DFT results

molysite (FeCl3) (space group R-3), +3% uniaxial strain along [11-20] by rVV10 (remark: not the ground state) → volume per atom 23.5 Å³ per atom; vs lab value: unstrained FeCl3 (R-3): volume = 23.12 Å³/atom (diffraction)
Zr4TaC5 (space group I4/mmm), +1.6% [100] uniaxial strain, lateral dimensions fixed by SevenNet-0 (machine-learned potential) → strain-induced change in total energy 4.345 meV/atom, σ (uniaxial, tension positive) 6.759 GPa
Ni3Sn (space group R-3m) by LDA → net spin moment 0.22 μB/atom
SnGeSi2O8 (space group Cmm2) by r²SCAN (remark: doubtful: it includes the strain energy of another functional's geometry) → ΔHf -2.32 eV atom⁻¹
ZnHgSTe (space group P3m1) by GGA-PBE → wavenumber of the lowest-lying optical phonon at the Brillouin zone centre (negative if imaginary) 31.37 1/cm
MgLaLuO4 (space group I4mm), under 1.5 GPa by MACE-MPA-0 (machine-learned potential) → volume per atom 12.6 Å³ per atom
H2HgSiO4 (space group Pmc2_1) by SCAN → mh* (harmonic average over directions) 1.604 m_0
Fe2Co2Ni (space group C2/m), under 2.5 GPa by GGA-PBE → net spin moment 1.82 μB/atom
FeNiAgPb (space group P4mm) by PET-OMat-S (machine-learned potential) (remark: without LO-TO splitting) → highest optical phonon frequency at Γ 174 1/cm
Co2Ag3Cu (space group P2/m), under +0.75% shear between [100] and [010] by PET-OMat-S (machine-learned potential) → strain-induced change in total energy 0.105 meV/atom, tangential stress 0.297 GPa
Ba2TiSnO6 (space group Fm-3m), +0.75% (110) biaxial strain by GGA-PBE → wavenumber of the lowest-lying optical phonon at the Brillouin zone centre (negative if imaginary) 110.5 1/cm, average high-frequency dielectric constant 5.363, directionally averaged long-wavelength refractive index 2.316
ordered InTe0.5Se0.5 (space group R3m) by PBE+D3(BJ) → volume per atom 32.3 Å³ per atom
ordered Mg0.25Zn0.75O (space group R3m), +3% [1-100] uniaxial strain, lateral dimensions fixed by GGA-PBEsol → mh* (harmonic average over directions) 0.530 m_0, strain-induced change in total energy 6.686 meV/atom, σ (uniaxial, tension positive) 6.265 GPa
InGaO3 (space group P6_3/mmc) by GGA-PBE → bulk elastic modulus 167 GPa
Cs2SiF6 (space group Fm-3m), on the lattice of Tl2SiF6 by SCAN (remark: doubtful) → mh* (harmonic average over directions) 6.801 m_0
rutile HfO2 (space group P42/mnm) by HSE06@PBE → calculated smallest valence-to-conduction band gap at the same k-point 5.850 eV; vs lab value: HfO2 (phase not stated): smallest direct gap = 5.9 eV
Ag7In3 (space group C2) by GGA-PBEsol → mean density of states in a window of roughly ±0.2 eV centred on EF 0.265 states/eV per atom
BiVSe4 (space group P-6m2) by optB88-vdW → net spin moment 0.16 μB/atom
ordered Sn0.5Si0.5O2 (space group Cmmm) by r²SCAN+D3(BJ) → volume per atom 9.8 Å³ per atom
Cu2V4O9 (space group P-3c1) by PBE+U → ΔHf -2.02 eV atom⁻¹
Ge4SnC3 (space group P3m1), +1% (0001) biaxial strain by GFN1-xTB (tight binding) → volume per atom 16.2 Å³ per atom
LuAP (space group C2/m), under 4 GPa by PET-OMat-S+D3(BJ) (machine-learned potential) → volume per atom 10.9 Å³ per atom
rubidium aluminate (space group Fd-3m), +1.6% (111) biaxial strain by GGA-PBE → strain-induced change in total energy 5.237 meV/atom, average in-plane normal stress (+ tensile, − compressive) 3.232 GPa
Si3CO8 (space group C2) by SevenNet-0+D3(BJ) (machine-learned potential) → ΔHf -2.35 eV atom⁻¹